DFT results

crystal	space group	case	experiment	method	remark	volume [Å3/atom]
Zr4In2CO	P-3m1	-	-	r2SCAN	-	18
germanium dioxide	Pna21	under uniaxial strain of +1% in the [100] direction	unstrained GeO2 (P42/mnm): volume = 9.23 Å³/atom (diffraction)	LDA	-	15
LaMo2Si2N	I4/mmm	-	-	r2SCAN	-	17
BeCdSn2As4	I-4	-	-	r2SCAN+rVV10+SOC	-	25
NbAgCo3Ni	R3m	-	-	r2SCAN	doubtful	13
cubic calcium metasilicate perovskite	Pm-3m	under biaxial strain of +1.5% in the (110) plane	unstrained CaSiO3 (P-1): volume = 13.36 Å³/atom (diffraction)	optPBE-vdW	-	10
zinc metatitanate	P-1	under biaxial strain of -1% in the (001) plane	-	SevenNet-0 (machine-learned potential)	-	15
MgLa2GaN	P4/mmm	-	-	AM05	-	22
ReAlB4	P6/mmm	-	-	MS-PBEl	-	9
LaGaSe2	P21	-	-	HSE06	-	25
Hf4RhZn	P4/mmm	-	-	TM	-	19
rock salt calcium telluride	Fm-3m	under biaxial strain of -3.6% in the (001) plane	unstrained CaTe (Fm-3m): volume = 31.93 Å³/atom (diffraction)	PBEsol	-	29
Ni8N	Fm-3m	-	-	HSE06	doubtful	11
wurtzite CdS	P63mc	+2% uniaxial strain along [0001]	unstrained CdS (P63mc): volume = 25.12 Å³/atom (diffraction)	optB88-vdW	-	26
RuCuZn2	Fm-3m	-	-	LDA	-	12
Ag2HgZrTe4	I-42m	-	-	r2SCAN50	-	34
Mg2Nb2S7	C2/m	-	-	HISS+SOC	-	25
GaAlB3N5	R3m	+1.5% biaxial strain in the (0001) plane	-	PBEsol	-	8
BaPbHf2O6	Cm	-	-	HSE06	-	16
BiSbTe3	P21/m	-	-	BLYP+D3	-	38
Cd3BeSe4	R3m	-	-	HSE06	-	26
H4SnP2F2	C2/m	-	-	HSE06+D3(BJ)	-	14
Ca3SiO	Imma	under biaxial strain of +2% in the (001) plane	unstrained Ca3SiO (Pnma): volume = 20.98 Å³/atom (diffraction)	HSE06	-	21
MnNi3S4	P-43m	under biaxial strain of -2.25% in the (110) plane	-	PET-OMat-S (machine-learned potential)	-	17